DFT results

According to r2SCAN+D4, PtS2Cl6 (P-1) has a crystallographic density D_x of 3.44 g/cm3 and a formation energy with respect to competing phases of 49 meV/atom.
According to DFT-r2SCAN, LiMgPO4 (I-4) (remark: without LO-TO splitting) has a highest-frequency Γ mode without LO–TO splitting of 1038 cm⁻¹.
According to DFT-r2SCAN, Sc3CuAl3Ge2 (P-62m) has a net magnetic moment μ of 0.0 μB/atom.
According to DFT-r2SCAN, Mo3Te2O15 (Cc) has a volume per atom of 12 A^3/atom.
At the DFT-r2SCAN level, Sr3Al2Ge2 (Immm) shows a volume per atom of 28 A^3/atom.
According to r2SCAN+rVV10, Lu5Ni2Sb (I4/mcm) has a net magnetic moment μ of 0.0 μB/atom.
At the an optimally tuned hybrid with spin-orbit coupling level, LiSrP (Pnma) shows a calculated band gap of 2.1 eV.
According to r2SCAN+rVV10, ordered Ba1.5Ca0.5PCl (Cm) has a net magnetic moment μ of 0.0 μB/atom.
According to DFT-r2SCAN, Nd3Gd(BO3)4 (Pm) has a volume per atom of 12 A^3/atom.
According to DFT-r2SCAN, AgIn2Te3I (Cm) has a formation energy from the elements of -0.4 eV per atom.
At the the learned potential PET-MAD, at its own relaxed structure and not DFT's level, Li5IrPb2 (R3m) shows a volume of the structure optimised with an ML potential alone of 16.98 A^3/atom, a ΔE_f (MLIP-only relaxation) of -0.305 eV per atom and a ML-predicted energy above hull at the ML-relaxed geometry of 56 meV/atom.
According to DFT-r2SCAN, Mg6TiAlB4 (P-6m2) has a volume per atom of 15 A^3/atom.
At the DFT-r2SCAN level, PtGeSe (P213) shows a volume per atom of 19 A^3/atom. In the lab, PtGeSe (Pca21) shows a volume of 18.24 Å³/atom (diffraction).
According to DFT-r2SCAN, Nb4CoGe3 (I4/mcm) (remark: the magnetic order is undecided) has a net magnetic moment μ of 0.0 μB/atom.
At the r2SCAN+rVV10 level, CdMoTeO6 (P-421m) shows a calculated band gap of 3.5 eV. As measured, CdMoTeO6 (P-421m) has a band gap of 3.59 eV (tetragonal).
According to DFT-r2SCAN, CuTl2Se (P4/nmm) has a volume per atom of 25 A^3/atom.